DFT results

| Compound | Space group | Case | Functional | Volume [Å³ per atom] | experiment |
|---|---|---|---|---|---|
| tetragonal Ba2AlTaSe6 | P4/mmm | pressurized to 2 GPa | DFT (PBE) | 26.0 | - |
| tetragonal NdCo4Al8 | I4/mmm | - | DFT (PBE) | 14.6 | - |
| orthorhombic NbMo2WSe8 | Pmm2 | (010) biaxial strain, ε = -0.75% | rVV10 | 21.4 | - |
| monoclinic BaPSe3 | P2_1/c | under uniaxial strain of -0.8% in the [001] direction | DFT (PBE) | 30.1 | unstrained BaPSe3 (P21/c): volume 28.68 Å³/atom (diffraction) |
| rhombohedral ordered Ge0.5Si0.5C | R3m | pressurized to 4.5 GPa | GFN1-xTB (tight binding) | 12.3 | - |
| cubic ordered Ga0.25Al0.75N | P-43m | - | DFT (PBE) | 11.1 | - |
| monoclinic Nb4Co7Cu | P2/m | under uniaxial strain of +1.5% in the [001] direction | DFT (PBE) | 12.9 | - |
| orthorhombic ordered Cr2Ga0.5Al0.5B2 | Cmmm | - | DFT (PBEsol) | 9.3 | - |
| tetragonal Pb2GaVO6 | P4/mmm | pressurized to 12 GPa | DFT (PBE) | 11.3 | - |
| monoclinic Sn7ZnS8 | Cm | - | rev-vdW-DF2 | 24.3 | - |
| GaAl5PSb4As | Pm | +0.75% biaxial strain in the (100) plane | DFT (PBE) | 27.6 | - |
| trigonal CrCuSeTe | P3m1 | - | DFT (PBEsol) | 18.7 | - |